Formula  Symmetry  Case  measured  Theory  Volume [Å³ per atom]
GeInSbSe  P3m1  -  -  SevenNet-0+D3(BJ) (machine-learned potential)  28
ZnZrO3  R-3  -  -  LDA+U  11
SrCaSn2Te3S  Pm  -  -  r2SCAN  33
CoIrGe2  Pmn21  +1% uniaxial strain along [010]  -  r2SCAN  14
Sr2IrPtGe6  Amm2  -  -  PBEsol  20
Mg5Zn  P-62m  -  -  LAK  21
W2GaC  P63/mmc  at 3 GPa  -  HSE12  13
La2NiSi  R3m  -  -  SCAN+rVV10  22
TaVSe5  P-1  -  -  PET-MAD-S 1.6 (machine-learned potential)  22
AlAs  -  +1% (111) biaxial strain  unstrained AlAs (F-43m): volume = 22.67 Å³/atom (diffraction)  r2SCAN  23
CuInGe  F-43m  -  -  PBEsol  20
RuLiZn2  Fm-3m  -  -  LDA  12
ScPtAg  I4mm  -  -  BEEF-vdW  18
In4Al2NSbAs4  Pm  +1% uniaxial strain parallel to [100]  -  PET-MAD-S 1.6 (machine-learned potential)  25
ω-Ti  -  -  Ti (P63/mmc): volume = 17.66 Å³/atom (diffraction)  LDA  16
Al3BNP3  Cm  at 2 GPa  -  HSE06  15